DFT results

With mBJ, we obtain for CrNaO2 [#12] ((001) plane strained biaxially by -1.5%) a theoretical band gap Eg of 3.5 eV.

With DFT-r2SCAN, we obtain for Ni4SiPd3 [#6] (ISPIN = 1) a theoretical band gap Eg of 0.0 eV.

Calculations on SnMgNa2 [#194] (+3% biaxial (0001) strain at constant perpendicular cell length) with DFT-PBE yield a theoretical band gap Eg of 0.0 eV.

With LDA (VWN), we obtain for cubic ZrO2 [Fm-3m] a theoretical band gap Eg of 3.2 eV. Experiment gives ZrO2 (Fm-3m) a band gap of 5.8 eV (cubic fluorite, indirect).

With mBJ, we obtain for MgCdS2 [P3m1] (at 8 GPa) a theoretical band gap Eg of 3.8 eV.

Calculations on GeSi5N8 [#6] with DFT-PBEsol yield a theoretical band gap Eg of 3.9 eV.

With DFT-HSE06, we obtain for Mg3H4Se5 [P-3m1] (at 2 GPa) a theoretical band gap Eg of 3.4 eV.

Calculations on 1T-PtS2 with GW (G0W0 from PBE) yield a theoretical band gap Eg of 1.2 eV. Measurements on it find a band gap of 0.7 eV (powder, quoted from Hulliger).

Calculations on Al5Ga2BN8 [#156] with HSE06@PBE yield a theoretical band gap Eg of 4.3 eV.

Calculations on Ag4CTe6O [#189] with PBE+D3 yield a theoretical band gap Eg of 0.0 eV.

Calculations on VW2Ti3N6 [#38] (P = 6 GPa) with MS2 yield a theoretical band gap Eg of 0.0 eV.

With PBE0, we obtain for Cr4AlCuS8 [#216] ((001) plane strained biaxially by +0.75%) a theoretical band gap Eg of 2.2 eV.

Calculations on Al2GaAsSb2 [#6] (shear strain of +1.5% between the [010] and [100] directions) with HSE06@PBE yield a theoretical band gap Eg of 1.0 eV.

With DFT-r2SCAN, we obtain for Al5P2As3 [R3m] (+1% biaxial strain in the (0001) plane, other dimensions held) a theoretical band gap Eg of 1.8 eV.

Calculations on NbZrCN [#99] (uniaxial [001] strain of -1.5%) with PW91 yield a theoretical band gap Eg of 0.0 eV.

Calculations on SnZnO2 [P3m1] with B3LYP yield a theoretical band gap Eg of 1.0 eV.

Calculations on Hg2Sr [#191] with DFT-r2SCAN yield a theoretical band gap Eg of 0.0 eV.

With DFT-HSE06, we obtain for SnSi3 [#160] ((0001) plane strained biaxially by +0.75%) a theoretical band gap Eg of 0.6 eV.

Calculations on ceria (CeO2) ((111) plane strained biaxially by +1.5%) with DFT-PBEsol yield a theoretical band gap Eg of 1.9 eV. In experiments on unstrained CeO2 (Fm-3m), the band gap is 3.2 eV (approximate value).

With DFT-PBEsol, we obtain for RuScLa2O6 [#225] a theoretical band gap Eg of 0.0 eV.

Calculations on pyrite-type CdSe2 ((001) plane strained biaxially by +2%) with GLLB-SC yield a theoretical band gap Eg of 1.2 eV.

With PBE0, we obtain for Hg2Zn2S3Se [P3m1] a theoretical band gap Eg of 1.2 eV.

Calculations on Ge4SSe3 [#25] with DFT-PBEsol yield a theoretical band gap Eg of 0.3 eV. Measurements on GeS0.25Se0.75 (alloy, Pnma) find a band gap of 1.27 eV (nanostructure, diffuse reflectance).

With HSE06@PBE, we obtain for Cd3HgTe4 [Cm] a theoretical band gap Eg of 1.0 eV. Experimentally, Cd0.75Hg0.25Te (alloy, F-43m) has an optical gap of 1.15 eV (film, electrodeposited as x = 0.72, annealed at 300 C with Hg loss, optical absorption).

Calculations on Ga3PAs2 [#156] (P = 4 GPa) with HSE06@PBE yield a theoretical band gap Eg of 1.4 eV.

Calculations on Sb2ClBr5 [#38] (at the lattice parameters of Ru2ClBr5) with DFT-PBE yield a theoretical band gap Eg of 0.4 eV.

Calculations on Zr4S5SeTe2 [#156] (P = 2 GPa) with r2SCAN+D3(BJ) yield a theoretical band gap Eg of 0.0 eV.

Calculations on Ge2SeTe [Cm] (Cm order with 50% unlike pairs) with HSE06@PBE yield a theoretical band gap Eg of 0.8 eV.

With DFT-HSE06, we obtain for cubic TiBaO3 ((001) plane strained biaxially by +2.4%) a theoretical band gap Eg of 2.8 eV. Experimentally, unstrained TiBaO3 (Pm-3m) has a band gap of 3.41 eV (thermal gap from high-temperature equilibrium conductivity (above 600 C), conductivity minimum vs PO2).

With DFT (LDA), we obtain for SnGeSe2 [#166] (uniaxial [1-100] strain of +1.5%) a theoretical band gap Eg of 0.0 eV.

Calculations on KInH2O2 [#5] with DFT-PBEsol yield a theoretical band gap Eg of 0.2 eV.

Calculations on AlCoMnTa [#216] (+1.5% strain along the [110] axis, no transverse cell relaxation) with DFT-r2SCAN yield a theoretical band gap Eg of 0.3 eV.